According to r2SCAN, rhombohedral ScInO$_3$ (R$\bar{3}$c) has a theoretical lowest direct bandgap of 2.556 eV.
According to vdW-DF-cx, 2H-SnS$_2$ (P$\bar{3}$m1) ([1$\bar{1}$00], [0001] shear strain component = +3.6%) has a theoretical lowest direct bandgap of 1.280 eV. As measured, unstrained SnS2 (CdI2 type, P-3m1) has a smallest direct gap of 2.88 eV (single crystal, forbidden direct transitions, optical absorption).
At the PBE+D3(BJ) level, trigonal SnPtS$_4$ (P$\bar{3}$m1) (+0.75% (0001) biaxial strain) shows a theoretical lowest direct bandgap of 1.206 eV.
According to PBE, tausonite (SrTiO$_3$) (+1.5% (001) biaxial strain) has a theoretical lowest direct bandgap of 2.135 eV. When unstrained SrTiO3 (cubic perovskite, Pm-3m) is measured, the smallest direct gap is 3.77 eV (single crystal, 300 K, spectroscopic ellipsometry).
According to GW (G0W0@PBEsol), alpha-quartz SiO2 (P3121) (-1.5% biaxial strain in the (0001) plane) has a theoretical lowest direct bandgap of 8.974 eV. As measured, unstrained SiO2 (P42/mnm) has an optical gap of 8.75 eV (single crystal, 290 K, optical absorption threshold).
At the r2SCAN level, TiSiO4 (Cmmm) shows a theoretical lowest direct bandgap of 1.511 eV.
According to PBE0@PBE, Ge2COS (Cc) (-1.5% biaxial strain in the (001) plane) has a theoretical lowest direct bandgap of 3.385 eV.
At the PBE+D3 level, monoclinic InTe (C2/m) (remark: doubtful: the gap is so narrow that the bands may be crossed or inverted) shows a theoretical lowest direct bandgap of 0.214 eV. As measured, InTe (I4/mcm) has a band gap of 0.22 eV (polycrystal, optical absorption).